First-principles data

DFT (r2SCAN) gives the (11-20) surface of PbSnSSe (space group R3m) (film 10.5 angstroms in thickness) (remark: doubtful: the cells may differ in a second way, such as a distortion that only some of them made, so their differences needn't come from the stated change) a calculated smallest valence-to-conduction band gap at the same k-point of 0.843 eV. rev-vdW-DF2 gives Bi2O2ClBr (space group P4mm) a calculated smallest valence-to-conduction band gap at the same k-point of 2.602 eV. HISS gives the (110) surface of rubidium potassium phosphide RbK2P (space group Fm-3m) (film 11.2 angstroms in thickness) a calculated smallest valence-to-conduction band gap at the same k-point of 0.887 eV. hybrid DFT (HSE06) predicts that the (11-20) surface of Al4NP3 (space group R3m) (film 7.4 angstroms in thickness) has a calculated smallest valence-to-conduction band gap at the same k-point of 2.515 eV. hybrid DFT (HSE06) predicts that the (111) surface of vacancy-ordered double perovskite Rb2HfCl6 (space group Fm-3m) (17.5 Å film) has a calculated smallest valence-to-conduction band gap at the same k-point of 5.614 eV. r2SCAN+D3(BJ) predicts that Sr2Ta2O7 (space group C2/m) has a calculated smallest valence-to-conduction band gap at the same k-point of 5.250 eV. As measured, Sr2Ta2O7 (Cmcm) has a band gap of 4.6 eV (powder). r2SCAN+rVV10 gives the (11-20) surface of CaMg2AsSb (space group P3m1) (9.0 Å film) a calculated smallest valence-to-conduction band gap at the same k-point of 1.569 eV. HSEsol gives LaH2I (space group R-3m) a calculated smallest valence-to-conduction band gap at the same k-point of 3.310 eV and a hole effective mass (harmonic mean over directions) of 0.868 m_0. DFT (r2SCAN) predicts that the (11-20) surface of NaLi4NBr2 (space group R-3m) (film 3.8 angstroms in thickness) has a calculated smallest valence-to-conduction band gap at the same k-point of 1.460 eV. HISS predicts that the (110) surface of BaGeP2 (space group I-42d) (film 5.1 angstroms in thickness) has a calculated smallest valence-to-conduction band gap at the same k-point of 2.388 eV. HISS gives the (11-20) surface of zinc telluride (ZnTe) (space group P6_422) (film 11.4 angstroms in thickness) a calculated smallest valence-to-conduction band gap at the same k-point of 1.425 eV. In experiments on bulk ZnTe (F-43m), the band gap is 2.26 eV. WC predicts that the (010) surface of indium gallium telluride InGaTe3 (space group P2_1/c) (film 8.1 angstroms in thickness) has a calculated smallest valence-to-conduction band gap at the same k-point of 1.101 eV. hybrid DFT (HSE06) predicts that the (11-20) surface of cesium scandium cadmium bromide CsScCdBr6 (space group P312) (film 14.0 angstroms in thickness) has a calculated smallest valence-to-conduction band gap at the same k-point of 4.142 eV. HISS+SOC gives a 2D sheet of Sb2SSeI2 (space group Pm) (number of layers: 2) a calculated smallest valence-to-conduction band gap at the same k-point of 1.871 eV and a hole effective mass (harmonic mean over directions) of 0.942 m_0. HISS gives the (100) surface of K2HgGeSe4 (space group I-42m) (film 4.0 angstroms in thickness) a calculated smallest valence-to-conduction band gap at the same k-point of 3.362 eV. HSE06+D3(BJ) gives a 2D sheet of USbAsO6 (space group Cm) (number of layers: 2) a calculated smallest valence-to-conduction band gap at the same k-point of 2.732 eV. hybrid DFT (HSE06) gives a 2D sheet of calcium thallium iodide CaTlI3 (space group P2_1/m) (number of layers: 3) a calculated smallest valence-to-conduction band gap at the same k-point of 3.990 eV and a hole effective mass (harmonic mean over directions) of 1.272 m_0. N12-SX gives the (100) surface of BaMgAsF (space group P4/nmm) (film 8.7 angstroms in thickness) a calculated smallest valence-to-conduction band gap at the same k-point of 2.029 eV. HSE03 gives a (110) film of SnSe (about 8 Å thick) a calculated smallest valence-to-conduction band gap at the same k-point of 1.011 eV. HISS predicts that a 2D sheet of YClBr2 (space group C2/m) (1-layer-thick film) has a calculated smallest valence-to-conduction band gap at the same k-point of 6.113 eV. r2SCAN+rVV10 predicts that GeSi5 (space group P2_1/m) has a calculated smallest valence-to-conduction band gap at the same k-point of 0.841 eV. hybrid DFT (HSE06) gives the (010) surface of barium dicarbide (BaC2) (space group C2/c) (film 4.7 angstroms in thickness) a calculated smallest valence-to-conduction band gap at the same k-point of 3.901 eV. DFT (PBEsol) gives laurionite-type BaHOCl a calculated smallest valence-to-conduction band gap at the same k-point of 5.125 eV. hybrid DFT (HSE06) predicts that the (010) surface of YTaN2O (space group Pmc21) (10.9 Å film) has a calculated smallest valence-to-conduction band gap at the same k-point of 3.039 eV. Measurements on bulk YTaN2O (alloy, Pnma) find a band gap of 2.1 eV (diffuse reflectance).